LuTi2AlGa3 (space group Fmm2) | GGA-PBEsol | cell volume per atom: 17 Å³ per atom
hexagonal SrRhP (space group P-6m2) | LAK | cell volume per atom: 22 Å³ per atom
orthorhombic CoPS (cobalt phosphosulphide) (space group Pmn2_1), +1% uniaxial strain along [100] | LDA | cell volume per atom: 13 Å³ per atom
tetragonal Hf4IrAu (space group P4/mmm) | mBEEF | cell volume per atom: 19 Å³ per atom
cubic potassium metatantalate, +2% uniaxial strain along [111] | GGA-PBEsol | cell volume per atom: 13 Å³ per atom [measured: unstrained KTaO3 (Pm-3m): volume 12.69 Å³/atom (298 K, diffraction)]
MnOsAl (space group P4/nmm), -1% uniaxial strain along [100] | PET-OMat-S (machine-learned potential) | cell volume per atom: 13 Å³ per atom
hexagonal Rh2Cu3Al3 (space group P-62m) | revTPSS | cell volume per atom: 13 Å³ per atom
rock-salt baria, at 4 GPa | r²SCAN | cell volume per atom: 20 Å³ per atom
hexagonal LiZrNO (space group P-6m2) | r²SCAN | cell volume per atom: 12 Å³ per atom
rhombohedral ordered In0.5Al0.5Sb (space group R3m), +1.5% biaxial strain in the (0001) plane | r²SCAN | cell volume per atom: 33 Å³ per atom
monoclinic Au2CrInO4 (space group C2/m) | GGA-PBEsol (remark: not the ground state) | cell volume per atom: 13 Å³ per atom
MgGa2SiAs4 (space group I-42m) | r²SCAN | cell volume per atom: 23 Å³ per atom
orthorhombic ZrGeO4 (zirconium orthogermanate) (space group Cmmm), -0.75% uniaxial strain along [100] | rigid-ion Morse (force field) | cell volume per atom: 11 Å³ per atom [measured: unstrained ZrGeO4 (I41/a): volume 10.41 Å³/atom (diffraction)]
monoclinic TiTa2Nb2 (space group C2/m) | mBEEF | cell volume per atom: 17 Å³ per atom
orthorhombic Y2AlSi2 (space group Immm), -1% biaxial strain in the (001) plane | PET-OMAD-S (machine-learned potential) | cell volume per atom: 20 Å³ per atom [measured: unstrained Y2AlSi2 (Immm): volume 20.17 Å³/atom (diffraction)]
cubic BaSrAlNbO6 (space group F-43m) | LDA | cell volume per atom: 12 Å³ per atom
hexagonal Pt2B (space group P6_3/mmc) | AM05 | cell volume per atom: 12 Å³ per atom
orthorhombic ordered InP0.75Sb0.25 (space group Pmm2) | GGA-PBEsol | cell volume per atom: 27 Å³ per atom
tetragonal LiHg2AlSe4 (space group I-4), +2% biaxial strain in the (110) plane | GGA-PBEsol | cell volume per atom: 26 Å³ per atom
orthorhombic Ta5Al (space group Cmmm) | GGA-PBEsol | cell volume per atom: 17 Å³ per atom
Bi2Se2IBr (space group Pm) | r²SCAN+D3(BJ) | cell volume per atom: 34 Å³ per atom
tetragonal Mo2Co5NiAl4 (space group I4/mmm) | GGA-PBEsol | cell volume per atom: 12 Å³ per atom
tetragonal Zn2AlPN4 (space group I-4) | PET-OMAD-S (machine-learned potential) | cell volume per atom: 10 Å³ per atom
rhombohedral MgHg6Te7 (space group R3m), -0.8% uniaxial strain along [0001] | GGA-PBEsol | cell volume per atom: 34 Å³ per atom